Simulation summary

We ran r²SCAN on Ba6S5Te (C2/m, No. 12) and found that its εs is 14.0.

When NS3Y4 (I4/mmm, No. 139) is calculated with HSE12s, the mean atomic volume is 19.4 Å³ per atom.

We ran LDA on InAlSe3 (R3c) (remark: doubtful: the gap is so narrow that the bands may be inverted) and found that its harmonic mean of the directional hole effective masses is 0.485 m₀.

When K2NiF4-type C2S (I4/mmm, No. 139) is calculated with AM05 (remark: without LO-TO splitting), the top zone-centre optical mode is 738 1/cm.

We ran MS-PBEl on Mg2SeS (P4/nmm) (4 + 4 superlattice) and found that its mean atomic volume is 19.4 Å³ per atom.

When BaMgSr4 (P4/mmm, No. 123) is calculated with PBEsol, the mean atomic volume is 47.8 Å³ per atom.

We ran vdW-DF3-opt1 on HgMg5S2Se2Te2 (P1, No. 1) and found that its enthalpy of formation is -1.03 eV per atom.

We ran HSE06 on sodium yttrium sulfide (R3m, No. 160) and found that its calculated lowest direct band-gap energy E_dir is 4.049 eV.

Experimentally, ZnSiAs2 (I-42d) has a smallest direct gap of 2.12 eV (300 K, reflectance spectra). When chalcopyrite ZnSiAs2 (I-42d) is calculated with DD-r2SCANH, the calculated lowest direct band-gap energy E_dir is 1.775 eV.

We ran PET-MAD-S 1.6 (machine-learned potential) on ordered Ga0.25Al0.75N (C2/m, No. 12) and found that its mean atomic volume is 8.5 Å³ per atom.

When Ge2IrPtTi2 (P-4m2, No. 115) is calculated with HSE06, the DOS within ~0.4 eV of EF is 0.689 states/eV per atom.

We ran SevenNet-l3i5 (machine-learned potential) on BiO2SSc (P4mm, No. 99) and found that its softest optical mode frequency at q = 0 (negative if unstable) is 59.05 1/cm.

We ran LDA on HfPtZn (Cmcm, No. 63) and found that its DOS within ~0.2 eV of EF is 0.434 states/eV per atom.

When B2NP (P-4m2, No. 115) (biaxially strained by +3% in the (110) plane, cell otherwise fixed) is calculated with RS-DDH, the calculated electronic band gap is 1.90 eV.

We ran PET-OMAD-S+D3(BJ) (machine-learned potential) on ordered InAs0.2Sb0.8 (Imm2, No. 44) and found that its enthalpy of formation is -0.01 eV per atom.

We ran vdW-DF-C09 on Au5Mn (Cmmm, No. 65) and found that its calculated electronic band gap is 0.00 eV.

We ran B3PW91 on Ag2BaF8Ti (P2/m, No. 10) ((100) biaxial strain, ε = +0.75%) and found that its calculated lowest direct band-gap energy E_dir is 4.029 eV.

We ran r²SCAN on PdTi2Zn (I4/mmm, No. 139) and found that its DOS within ~0.2 eV of EF is 1.122 states/eV per atom, its mean magnitude of the group velocity on the Fermi surface is 3.790 10⁵ m/s, its direction-averaged ωp is 5.862 eV, its basal-plane Drude plasma energy ħω_p is 6.048 eV, its Drude ħω_p (c-axis component) is 5.469 eV and its (ρλ)_avg over directions is 6.348 10⁻¹⁶ Ω m².

When AlB4N5 (Imm2) is calculated with HSE06+BSE, the index of refraction at 589 nm (excitons included) is 2.154.

We ran PBEsol on ordered In0.5Al0.25Ga0.25P0.5Sb0.5 (Pm, No. 6) and found that its longitudinal wave speed cL in a polycrystal is 4.455 km s⁻¹, its transverse elastic wave velocity in the polycrystal is 2.439 km s⁻¹ and its θD^el is 270.4 K.

Experiment gives CuFSSr (P4/nmm) a band gap of 3.1 eV. When CuFSSr (P4/nmm, No. 129) is calculated with revTPSS, the calculated lowest direct band-gap energy E_dir is 1.599 eV.

When InGa7Se6S2 (P3m1) (at 2 GPa) is calculated with PET-OMAD-S+D3(BJ) (machine-learned potential), the softest optical mode frequency at q = 0 (negative if unstable) is 19.34 1/cm.

When ordered Rb0.5Na0.5Au2P (I-4, No. 82) is calculated with PBEsol, the softest optical mode frequency at q = 0 (negative if unstable) is -43.46 1/cm.

We ran r²SCAN on Cd3ZnTe3S (Pmm2) and found that its enthalpy of formation is -0.60 eV per atom.

When SnSi4C5 (I-4) is calculated with mBJ, the harmonic mean of the directional hole effective masses is 0.518 m₀.

When FeSi-type ruthenium monosilicide (P213, No. 198) (uniaxial [110] strain of +0.5%) is calculated with r²SCAN (remark: without LO-TO splitting), the top zone-centre optical mode is 447 1/cm.

We ran HSE06 on ordered Ga0.625Al0.375Sb0.25As0.75 (Amm2, No. 38) and found that its theoretical density is 4.780 g/cm3, its mean nearest-neighbour (NN) spacing is 2.486 Å, its a is 4.101 Å, its b is 16.41 Å, its unit-cell parameter c is 11.59 Å and its mean Sb–neighbor distance (4 nearest neighbors) is 2.616 Å.

When ordered WSi0.5Ge1.5 (Amm2, No. 38) is calculated with r²SCAN, the theoretical density is 11.60 g/cm3, the mean nearest-neighbour (NN) spacing is 2.642 Å, the a is 4.660 Å, the b is 4.663 Å, the unit-cell parameter c is 8.087 Å and the average of the 10 shortest interatomic distances from the W site is 2.687 Å.

When CuSe2W (P63mc, No. 186) is calculated with PET-OMat-S (machine-learned potential), the mean atomic volume is 18.2 Å³ per atom.

When GeIn2N4Zn (I-4, No. 82) is calculated with PET-OMAD-S (machine-learned potential) (remark: without LO-TO splitting), the top zone-centre optical mode is 666 1/cm.

When ClFILu (R3m, No. 160) is calculated with HSE06+D3(BJ), the stiffness matrix element C33 is 36.54 GPa, the stiffness matrix element C44 is 9.20 GPa and the Poisson's ratio (Voigt–Reuss–Hill average) is 0.290.

We ran PBEsol on AuS2Y (C2/m, No. 12) and found that its ε∞ (isotropic average) is 6.415 and its mean long-wavelength refractive index is 2.533.